Calculated properties

* WTiC₂, (112̄0)-cut slab, approx. thickness: 8 Å, orientation: {110} (parent cubic basis), substitution: Zr for outermost Ti: GGA-PBEsol electronic density of states near the Fermi level (within about 0.2 eV) 0.470 states/eV per atom
* β-NaFeO2-type magnesium silicon nitride, (1 0 0) surface, 7.9 Å thick film: PBEsol+D3 computed VBM–CBM gap 2.3 eV; vs experiment: bulk MgSiN2 (Pna21): band gap = 5.6 eV (X-ray emission and absorption)
* In2AlGaO6 (R3): GGA-PBE (remark: doubtful) direction-averaged hole mass mh (harmonic mean) 1.999 m0
* Sn₃Se₅S (R3, No. 146), 2D form, layer count 2: HSE06@PBE (remark: doubtful) valence band maximum below the vacuum level 6.6 eV
* ordered HgTe₀.₇₅Se₀.₂₅ (P4̄3m, No. 215): LDA highest phonon frequency at q = 0 for the cell used in the calculation 159.7 cm^-1, ΔH_mix relative to HgTe (F4̄3m) and HgSe (F4̄3m) 9.051 meV atom⁻¹
* K₂TaNbO₆ (I4mm, No. 107): LDA (VWN) computed VBM–CBM gap 1.8 eV; vs experiment: KTa0.5Nb0.5O3 (alloy): band gap = 3.6 eV
* GaAl₂N₃ (Cm, No. 8): HSE computed largest energy gap near the Fermi level 4.477 eV, computed energy separation between the highest filled and lowest empty states 4.477 eV; vs experiment: GaAl2N3 (alloy, P63mc): band gap = 4.87 eV (film, optical transmittance and reflectance)
* CoAl₃ (P4/mmm, No. 123): SCAN electronic density of states near the Fermi level (within about 0.4 eV) 0.422 states/eV per atom
* Au₂As₃ (C2/m, No. 12): GGA-PBEsol computed VBM–CBM gap 0.0 eV
* lithium tetrabromoaluminate (Cmmm, No. 65), (1 0 0) surface, 8.4 Å thick film: PW91 electron affinity (EA) 4.7 eV
* zinc-blende InP (F-43m), (110) surface, 8.3 Å film: GGA-PBEsol mean nearest-neighbour distance 2.522 Å, film thickness measured between the outermost atomic centers 6.728 Å, minimum atomic pair distance r_min 2.511 Å
* Si4C3Ge (I-42m), P substituting for C (site 1 of 2), 1 in 12: PET-OMat-S (machine-learned potential) energy of substitution -0.1 eV
* BiSbSTe₂ (C2/m, No. 12): MACE-MPA-0+D3(BJ) (machine-learned potential) volume 30 A^3/atom
* palladium, (0 0 1) surface, 9.8 Å thick film: r²SCAN surface energy 1.8 J/m^2; vs experiment: Pd (fcc, Fm-3m): mean surface energy = 2.1 J/m²
* ordered NbAs₀.₇₅P₀.₂₅ (Cm, No. 8), (0 1 0) surface, 8.5 Å thick film: WC electronic density of states near the Fermi level (within about 0.2 eV) 0.669 states/eV per atom
* ordered Si₀.₇₅Ge₀.₂₅O₂ (C2, No. 5), Al dopant on a Si site (Al_Si) (site 1 of 2), 1 in every 12 substituted: GGA-PBEsol computed largest energy gap near the Fermi level 4.585 eV, computed energy separation between the highest filled and lowest empty states 0.000 eV
* CSi3 (P3m1), B substituting for Si (site 6 of 6), 1 in 24: GGA-PBE lattice parameter a 3.377 Å, length of lattice vector c 11.62 Å, average distance from the dopant site to its 4 nearest neighbors 1.974 Å, relative change in mean atomic volume -3.716 %
* CdI2-type hafnium disulfide, 2D form, layer count 2: GGA-PBE direction-averaged hole mass mh (harmonic mean) 0.259 m0
* TaFe3 (Fm-3m): r2SCAN+rVV10 electronic density of states near the Fermi level (within about 0.4 eV) 0.626 states/eV per atom, spin polarisation near the Fermi level 7.71 %, largest atomic spin magnetic moment 2.782 μB
* Na₄ScNbN₄ (P2/m, No. 10): PET-OMat-S (machine-learned potential) formation energy per atom -0.6 eV/atom
* HfSe2, sheet: MS2 computed VBM–CBM gap 0.8 eV
* Ti₂Mo₃, (100)-cut slab, approx. thickness: 13 Å, orientation: {211} (parent cubic basis), substitution: Ta for outermost Ti: GGA-PBEsol (remark: doubtful) electronic density of states near the Fermi level (within about 0.2 eV) 0.845 states/eV per atom
* In₂GaAlP₄ (P4̄m2, No. 115), Cd dopant on an Al site (Cd_Al), 1 in every 4 substituted: r²SCAN lattice parameter a 4.012 Å, length of lattice vector c 11.53 Å, average distance from the dopant site to its 4 nearest neighbors 2.541 Å, relative change in mean atomic volume 1.307 %
* Pb₆S₅Se (P3̄m1, No. 164), (101̄0) surface, 3.6 Å thick film: HSE (remark: doubtful: the step to a band edge, which was taken from another method's bands, may not hold here) electron affinity (EA) 3.4 eV